thermessaite (K2Al(SO4)F3): theory against experiment

Volume
- calculated, DFT-r2SCAN: 14.06 Å³/atom
- experiment: 13.97 Å³/atom (diffraction)